Calculated properties

triclinic Mg3CdTi4N8 [P1]
functional: r²SCAN
lattice parameter along the a axis: 5.208 Å
b: 5.787 Å
lattice parameter c: 6.779 Å
D_calc: 3.973 g cm⁻³
nearest-neighbor distance averaged over all atoms: 1.971 Å

orthorhombic Fe3PtNi4 [Pmmm], uniaxially strained by -1% along [100]
functional: PBEsol
lattice parameter along the a axis: 2.529 Å
b: 5.037 Å
lattice parameter c: 7.145 Å
D_calc: 10.90 g cm⁻³
nearest-neighbor distance averaged over all atoms: 2.487 Å
shortest Ni nearest-neighbour distance: 2.473 Å

Zr2CrMnCo2 [Cmcm], -1.5% biaxial strain in the (100) plane
functional: PBEsol
remark: doubtful
lattice parameter along the a axis: 5.058 Å
b: 8.357 Å
lattice parameter c: 7.667 Å
D_calc: 8.346 g cm⁻³
nearest-neighbor distance averaged over all atoms: 2.512 Å
shortest Cr nearest-neighbour distance: 2.347 Å

trigonal HfVMo2N4 [P3m1], -1% equibiaxial strain in (0001)
functional: r²SCAN
lattice parameter along the a axis: 2.857 Å
lattice parameter c: 11.28 Å
D_calc: 9.946 g cm⁻³
nearest-neighbor distance averaged over all atoms: 2.141 Å
shortest N nearest-neighbour distance: 2.073 Å
longest N bond length in the first coordination shell: 2.255 Å

hexagonal CeRhIn [P-62m]
functional: r²SCAN
lattice parameter along the a axis: 7.576 Å
lattice parameter c: 3.941 Å
D_calc: 9.100 g cm⁻³
nearest-neighbor distance averaged over all atoms: 2.865 Å
shortest Rh nearest-neighbour distance: 2.742 Å
longest Rh bond length in the first coordination shell: 3.017 Å
expt.: a = 7.547, c = 4.05 Å (Fe2P type)

monoclinic In2B2PAs3 [Cm]
functional: r²SCAN
lattice parameter along the a axis: 13.73 Å
b: 3.755 Å
lattice parameter c: 6.757 Å
D_calc: 5.343 g cm⁻³
nearest-neighbor distance averaged over all atoms: 2.214 Å
interaxial angle β in the conventional cell: 115.2 °

chalcopyrite copper thiogallate, -3.6% equibiaxial strain in (110)
functional: HSE06
lattice parameter along the a axis: 5.343 Å
lattice parameter c: 10.15 Å
D_calc: 4.532 g cm⁻³
nearest-neighbor distance averaged over all atoms: 2.260 Å
shortest S nearest-neighbour distance: 2.254 Å
longest S bond length in the first coordination shell: 2.303 Å
expt.: unstrained CuGaS2 (chalcopyrite, I-42d): a = 5.35, c = 10.46 Å (298 K); unstrained CuGaS2 (gallite, I-42d): density = 4.36 g/cm³

trigonal Ge4Si5C3 [P3m1]
functional: r²SCAN
lattice parameter along the a axis: 3.534 Å
lattice parameter c: 17.64 Å
D_calc: 4.066 g cm⁻³
nearest-neighbor distance averaged over all atoms: 2.072 Å
shortest C nearest-neighbour distance: 1.886 Å
longest C bond length in the first coordination shell: 2.137 Å

triclinic Ti4NbW3Cu4 [P-1], at a pressure of 5 GPa
functional: r²SCAN
lattice parameter along the a axis: 6.272 Å
b: 6.275 Å
lattice parameter c: 9.323 Å
D_calc: 10.47 g cm⁻³
nearest-neighbor distance averaged over all atoms: 2.616 Å
shortest Nb nearest-neighbour distance: 2.702 Å

monoclinic CoNi5 [P2/m], +1% equibiaxial strain in (100)
functional: PBEsol
lattice parameter along the a axis: 4.215 Å
b: 2.465 Å
lattice parameter c: 6.062 Å
D_calc: 9.291 g cm⁻³
nearest-neighbor distance averaged over all atoms: 2.438 Å
shortest Co nearest-neighbour distance: 2.441 Å

monoclinic auric chloride [P21/c], +1.5% equibiaxial strain in (001)
functional: r²SCAN+D3(BJ)
lattice parameter along the a axis: 6.572 Å
lattice parameter c: 6.276 Å
D_calc: 4.794 g cm⁻³
nearest-neighbor distance averaged over all atoms: 2.283 Å
shortest Cl nearest-neighbour distance: 2.257 Å
longest Cl bond length in the first coordination shell: 2.356 Å
expt.: AuCl3 (P21/c): a = 6.57, b = 11.04, c = 6.44 Å (X-ray cell quoted from Acta Cryst. 11, on the paper's own axes); unstrained AuCl3 (P21/c): density = 4.67 g/cm³

monoclinic InB3P3As [Cm], +1% equibiaxial strain in (001)
functional: r²SCAN
lattice parameter along the a axis: 13.12 Å
b: 3.476 Å
lattice parameter c: 6.116 Å
D_calc: 4.191 g cm⁻³
nearest-neighbor distance averaged over all atoms: 2.082 Å
shortest In nearest-neighbour distance: 2.378 Å